Calculated properties

GeSnSTe (space group P4/mmm) (at 2 GPa) was studied in rev-vdW-DF2, where its volume equals 25.0 Å³/atom.
CdSiMoO6 (space group P312) was studied in DFT (PBEsol), where its volume equals 11.2 Å³/atom.
Within DFT (PBE), Nd2 O2 Sb1 (space group I4/mmm) (+2% biaxial strain in the (110) plane) (remark: doubtful: the cell may not be fully relaxed) is found to have a volume of 22.2 Å³/atom.
Within DFT-LDA, D022 NbAl3 (space group I4/mmm) is found to have a volume of 15.4 Å³/atom.
Ag1 Au1 Br2 (space group P3m1) was studied in PET-MAD-S 1.6+D3(BJ) (machine-learned potential), where its volume equals 26.8 Å³/atom.
Within GFN1-xTB (tight binding), 3C-SiC (+2% uniaxial strain along [001]) is found to have a volume of 11.4 Å³/atom. In experiments on unstrained SiC (F-43m), the volume is 10.35 Å³/atom (diffraction).
InGe (space group F-43m) (at 4 GPa) was studied in DFT (r2SCAN), where its volume equals 27.0 Å³/atom.
Within DFT (PBEsol), Ge1 Hf1 O8 Si2 (space group I-4m2) is found to have a volume of 10.1 Å³/atom.
tetragonal K2SnCl6 (space group P4/mnc) (-3% uniaxial strain along [001]) was studied in PET-MAD-S 1.6 (machine-learned potential), where its volume equals 27.8 Å³/atom. Experimentally, unstrained K2SnCl6 (P4/mnc) has a volume of 27.61 Å³/atom (diffraction).
Within PET-MAD-S 1.6 (machine-learned potential), InGaTe2 (space group I222) is found to have a volume of 31.0 Å³/atom.
Within PET-OMat-S (machine-learned potential), Cd1 Mg1 S1 Se1 (space group R3m) (-1.2% uniaxial strain along [0001]) is found to have a volume of 26.3 Å³/atom.
Ga2 In2 Se3 Te1 (space group P3m1) was studied in PBE+D3(BJ), where its volume equals 28.0 Å³/atom.
Fe1 Ni3 Zr2 (space group R-3m) was studied in optB86b-vdW, where its volume equals 13.7 Å³/atom.
rutile NbO2 (space group P4_2/mnm) was studied in DFT (PBE), where its volume equals 12.0 Å³/atom. Measurements on NbO2 (I41/a) find a volume of 11.72 Å³/atom (diffraction).
LiScSe2 (space group Imma) was studied in SevenNet-l3i5+D3(BJ) (machine-learned potential), where its volume equals 19.6 Å³/atom.
Ta (space group Pm-3n) was studied in DFT (PBE), where its volume equals 18.7 Å³/atom. In the lab, Ta (P-421m) shows a volume of 18.44 Å³/atom (295 K, diffraction).
Within CHGNet 0.3.0 (machine-learned potential), N6 Nb1 Ti5 (space group C2/m) (-3% biaxial strain in the (001) plane) is found to have a volume of 9.6 Å³/atom.
Within SevenNet-0 (machine-learned potential), ordered W0.4Mo0.6 (space group C2/m) (-1.5% uniaxial strain along [100]) is found to have a volume of 16.1 Å³/atom.
Ge2 Pb3 Se5 (space group R-3m) (at 2 GPa) was studied in DFT (PBEsol), where its volume equals 24.6 Å³/atom.
Within EAM (force field), L10 FeNi is found to have a volume of 11.3 Å³/atom. In experiments on it, the volume is 11.49 Å³/atom (diffraction).
Sn2GeSiO8 (space group Cmm2) (-1% biaxial strain in the (001) plane) was studied in AM05, where its volume equals 10.5 Å³/atom.
Within MACE-MPA-0 (machine-learned potential), Cu3 Ni3 Sn2 (space group Amm2) (+1.5% biaxial strain in the (001) plane) is found to have a volume of 13.8 Å³/atom.
ordered HgCl0.5I0.5 (space group I4mm) (+2% uniaxial strain along [110]) was studied in SevenNet-0+D3(BJ) (machine-learned potential), where its volume equals 31.9 Å³/atom.
Within DFT (PBEsol), ordered Sn0.5Ge0.5O2 (space group Pnc2) is found to have a volume of 10.6 Å³/atom.